Calculated properties

crystal, space group, method, result, observed
perovskite-type YRh3B, Pm-3m, DFT-r2SCAN, density 9.318 g/cm³; mean distance to the nearest neighbour 2.261 Å; lattice constant a 4.175 Å; mean distance from the Y site to its 12 nearest neighbours 2.952 Å, "a = 4.163 Å (polycrystal, powder X-ray diffraction)"
rhodium gold germanide Rh2AuGe, Fm-3m, DFT-r2SCAN, density 13.29 g/cm³; mean distance to the nearest neighbour 2.682 Å; lattice constant a 6.193 Å; mean distance from the Au site to its 8 nearest neighbours 2.682 Å, -
Sc-Pd-Ga compound Sc3Pd2Ga4, P-6, DFT-r2SCAN, density 6.668 g/cm³; mean distance to the nearest neighbour 2.664 Å; lattice constant a 7.147 Å; lattice constant c 3.527 Å; mean distance from the Ga site to its first shell of neighbours 2.696 Å, -
Sc4NbP5, Immm, DFT-r2SCAN, density 3.922 g/cm³; mean distance to the nearest neighbour 2.608 Å; lattice constant a 3.711 Å; lattice constant b 5.234 Å; lattice constant c 18.64 Å; mean distance from the Nb site to its 6 nearest neighbours 2.596 Å, -
ordered Sc3Cu2Al0.5In0.5, Cmmm, DFT-r2SCAN, density 5.019 g/cm³; mean distance to the nearest neighbour 2.830 Å, -
Mg-Ta-Ru-Cu compound MgTaRuCu, F-43m, DFT-r2SCAN, density 10.24 g/cm³; mean distance to the nearest neighbour 2.691 Å; lattice constant a 6.214 Å; mean distance from the Cu site to its 8 nearest neighbours 2.691 Å, -
ordered Hg0.75Mg0.25S0.5Se0.5, Cmm2, DFT-r2SCAN, density 6.539 g/cm³; mean distance to the nearest neighbour 2.536 Å; lattice constant a 8.464 Å; lattice constant b 8.492 Å; lattice constant c 5.994 Å; mean distance from the Mg site to its 4 nearest neighbours 2.517 Å, -
Hf6RhPb2, P-62m, DFT-r2SCAN, density 13.61 g/cm³; mean distance to the nearest neighbour 2.854 Å; lattice constant a 8.009 Å; lattice constant c 3.489 Å; mean distance from the Pb site to its 9 nearest neighbours 3.042 Å, -